Simulation summary

Crystal	Symmetry	Case	Theory	Remark	Result	observed
Ga2InN3	P-3m1	-2% uniaxial strain along [11-20]	HSE06@PBE	-	calculated energy band gap 1.3 eV	-
Zn2SeTe	P3m1, trigonal	-	DFT-LDA	doubtful: the gap is so narrow that the bands may be inverted	electron band mass 0.05 m_e	-
GeSiN2O	P2_1, monoclinic	+1.2% biaxial strain parallel to (001)	PET-OMat-S (machine-learned potential)	-	E_strained − E_unstrained 3.127 meV atom⁻¹; average of the two in-plane principal stresses (tension taken as positive) 3.121 GPa	-
HfMoN2	P-6m2	-4.5% biaxial strain in the (0001) plane, other dimensions held	GGA-PBE	-	average DOS within approximately ±0.2 eV of the Fermi level 0.327 states/eV per atom; average v_F 4.908 10⁵ m/s; E_strained − E_unstrained 111.7 meV atom⁻¹; average of the two in-plane principal stresses (tension taken as positive) -35.49 GPa	-
GeBiSb3Te7	P3m1, trigonal	-1.5% biaxial strain parallel to (11-20)	rev-vdW-DF2	doubtful: the gap is so narrow that the bands may be crossed or inverted	calculated E_g (direct) 0.057 eV	-
Pb2ZrTiO6	I4/m, tetragonal	-1.6% biaxial strain parallel to (001)	GGA-PBEsol	-	E_strained − E_unstrained 6.466 meV atom⁻¹; average of the two in-plane principal stresses (tension taken as positive) -4.774 GPa	-
Ti2Nb3CrN6	P3m1, trigonal	-1% uniaxial strain parallel to [11-20]	GGA-PBEsol	-	lattice parameter along the a axis 3.017 Å; lattice constant c 14.88 Å; mass density 7.271 g/cc; average nearest-neighbor distance ⟨d_NN⟩ 2.112 Å; minimum first-shell coordination distance d_min of Cr 2.052 Å; maximum first-shell Cr–neighbour separation r_max 2.067 Å	-
B3NPAs	P3m1, trigonal	-	HSE	-	calculated energy band gap 0.8 eV	-
Cu3Sn	P6_3/mmc, hexagonal	-	GGA-PBEsol	-	K_0 130 GPa	Cu3Sn (Pmmn): bulk modulus 113.8 GPa (ultrasonic pulse-echo)
Rb2SnF6	P-3m1, trigonal	lattice fixed to that of Rb2GeF6	GGA-PBE	without LO-TO splitting	ω_max(Γ) 538 cm-1	-
Fe5Ni	P-3m1, trigonal	-	GGA-PBE	-	calculated energy band gap 0.0 eV	-
Sn2SrCaZr4O12	I4/mmm, tetragonal	-	MACE-MPA-0 (machine-learned potential)	without LO-TO splitting	ω_max(Γ) 781 cm-1	-
FeCoPtNi	Pmmm, orthorhombic	-1.5% uniaxial strain parallel to [010]	GGA-PBEsol	doubtful	average v_F 3.625 10⁵ m/s	-
alpha-cristobalite SiO2	P4_12_12, tetragonal	-	GGA-PBEsol	doubtful	atomic volume 15 A^3/atom	volume 14.11 Å³/atom (10 K, diffraction)
AgAuSn	I4/mmm, tetragonal	-3% uniaxial strain parallel to [110]	MACE-MPA-0 (machine-learned potential)	-	atomic volume 21 A^3/atom	-
Rb5AuSe3	P-62m	-	r2SCAN+D3(BJ)	doubtful	m_h* (harmonic average over directions) 2.756 m_e	-
K5ClBr4	I4/mmm	-	HSE	-	calculated energy band gap 5.6 eV	-
LiAuCl2	R-3m, rhombohedral	pressure: 9 GPa	GGA-PBE	-	calculated energy band gap 0.9 eV	-
Li6CoMnN4	I222	-1.5% biaxial strain in the (001) plane	PET-OMat-S (machine-learned potential)	-	atomic volume 9 A^3/atom	-
HoNiSn3Sb	Cmmm	-	GGA-PBE	-	E_form -0.3 eV per atom	-
Pt4Ni4Ge3V5	Pm, monoclinic	-	MACE-MPA-0 (machine-learned potential)	without LO-TO splitting	ω_max(Γ) 255 cm-1	-
NbSiC2	P3m1, trigonal	-1% biaxial strain parallel to (0001)	GGA-PBE	-	E_strained − E_unstrained 3.464 meV atom⁻¹; average of the two in-plane principal stresses (tension taken as positive) -4.009 GPa	-
Sn2GeSiO8	Cmm2, orthorhombic	-	GGA-PBEsol	without LO-TO splitting	ω_max(Γ) 811 cm-1	-
MnFe2Pd3	P4/mmm, tetragonal	applied [001]–[100] shear of +3%	GGA-PBE	-	magnetic moment per atom 1.8 μ_B/atom	-